First-principles data

Within PBEsol, hexagonal YCuSi (No. 187) (remark: doubtful: it relaxed to a cell whose proportions differ from the given one's by over 8%) is found to have a V/N of 18.0 Å^3/atom. In the lab, YCuSi (P63/mmc) shows a volume of 18.49 Å³/atom (diffraction).
triclinic InAlGaAs<sub>2</sub>Sb (No. 1) was studied in r2SCAN, where its B<sub>0</sub> equals 61 GPa.